formula	space group	system	experiment	theory	remark	result
triclinic In4CuSbF20(001) surface	P-1	-	-	HSE06, as a correction to r2SCAN+rVV10	-	ionization energy (HSE06) 12.38 eV; E_vac − E_CBM (HSE06, most stable face) 9.19 eV
BaZn4Se5	P213	-	-	a learned potential, on a structure that the potential relaxed and DFT didn't	-	volume after relaxation with a machine-learning interatomic potential instead of DFT 25.43 Å3/atom; MLFF formation energy E_form of the MLFF-optimised structure without DFT re-optimisation -1.067 eV per atom; machine-learned force field energy above the hull of competing phases (MLFF-optimised geometry, not optimised by DFT) 140 meV/atom
BeTi16V7O40	P1	-	-	r2SCAN+U	-	K_0 179 GPa
W4CoNiB4	Pmmm	-	-	r²SCAN	-	E_f -0.44 eV per atom
monoclinic Ti4Bi2O11(201) surface	C2/c	-	-	r²SCAN	-	surface energy per unit area 0.86 J/m2
orthorhombic Ag3HgAsO4Te	P212121	-	-	r²SCAN	-	V/N 17.6 Å3/atom
rhombohedral Al7Ga6MoSb6As7F	R3	-	-	r2SCAN+rVV10	-	total magnetic moment per atom 0.00 μB per atom
BaLa3Ac2Sb2Te4	P4/mmm	-	-	r2SCAN+rVV10	-	shear modulus μ 28 GPa; elastic modulus 71 GPa
NiScO3	P21/c	neutral O vacancy	-	r²SCAN	-	ΔM_tot per vacancy 0.00 μ_B
hexagonal Au2Pt3Mg3B	P-62m	-	-	r²SCAN	-	K_0 141 GPa
monoclinic InLi6N3	C2/m	-	-	G0W0@r2SCAN (with r2SCAN's spin-orbit coupling added)	-	theoretical minimum direct band gap (G0W0+SOC) 3.01 eV; theoretical energy of the minimum direct gap above E_g in G₀W₀ with SO coupling 0.00 eV
triclinic Sn12Al23AgTe12	P1	gap: own, wavelength: 1550, thickness: 500	-	r2SCAN with independent particles and HSEsol's gap, where absorption reaches 1 per μm	by direct transitions alone, 0.17 eV above the indirect gap	photon energy at which the absorption coefficient reaches 1 μm⁻¹ 0.81 eV
LiNb2S4	R-3m	(0001) surface	-	optB86b-vdW	-	surface energy per unit area 0.22 J/m2
orthorhombic BeSiP2	Pna21	-	-	r²SCAN	-	total magnetic moment per atom 0.00 μB per atom
Mg2Hf	P-3m1	-	-	r²SCAN	-	total magnetic moment per atom 0.00 μB per atom
monoclinic SnY4Na2Se2S6	C2/m	-	-	HSE	-	theoretical minimum vertical gap between the valence and conduction bands 2.64 eV; theoretical band gap including spin-orbit coupling 2.21 eV
NiCu2Zn	P4/mmm	(221) surface, no spin	-	r²SCAN	-	work function 4.59 eV
orthorhombic Al2InAs3	Pmn21	-	-	HSE	-	theoretical minimum vertical gap between the valence and conduction bands 1.14 eV
Sr3Ga2O5Cl2	I4/mmm	-	Sr3Ga2O5Cl2 (P21): volume = 18.25 Å³/atom (diffraction)	HSE	-	V/N 15.6 Å3/atom
trigonal Os2Re6HfScHo2(10-13) surface	P3m1	-	-	r²SCAN	-	surface energy per unit area 2.64 J/m2
orthorhombic TiGd3O5N(110) surface	Cmc21	-	-	r²SCAN	-	surface energy per unit area 1.05 J/m2
hexagonal Hf2LiN3	P63/mmc	-	-	r²SCAN	-	E_f -1.63 eV per atom
YMgBePN4	I-4	-	-	PBEsol ΔSCF, scaled to measurement	-	est. first 4f-to-5d transition energy of Ce(III) in absorption 2.61 eV
monoclinic ordered SrGe0.25Si0.75O4H2	P2	-	-	a search for surface states (r2SCAN)	may differ on a face or cut of like energy	theoretical total in-gap energy width of surface states 0.50 eV; theoretical extension of filled surface states into the gap from the valence band edge 0.36 eV; theoretical extent of unoccupied surface states into the band gap 0.14 eV
wurtz-stannite SnCdLi2S4	-	-	-	r²SCAN	-	crystallographic density D_x 3.40 g/cm^3; decomposition energy ΔE_d (compound minus competing phases) -10 meV/atom; cohesive energy 3.41 eV per atom
Sr2MnSi2O7	P-421m	-	-	r2SCAN+U	-	E_f -3.14 eV per atom
YV7S14	P-3	-	-	r²SCAN	-	K_0 47 GPa
VFeO4-I	-	-	-	r2SCAN+U+rVV10	-	shear modulus μ 43 GPa; elastic modulus 112 GPa
rhombohedral GaO2H(01-12) surface	R3m	-	-	r2SCAN+rVV10	may be polar	surface energy per unit area 1.17 J/m2
LiCo6Ni4	P-3m1	-	-	r²SCAN	-	shear modulus μ 76 GPa; elastic modulus 198 GPa
trigonal ordered BeTe0.25Se0.75(11-21) surface	P3m1	-	-	r2SCAN+rVV10	may be polar	surface energy per unit area 0.60 J/m2
monoclinic Hf4Li2Sb4ON	P2/m	-	-	r²SCAN	-	V/N 19.3 Å3/atom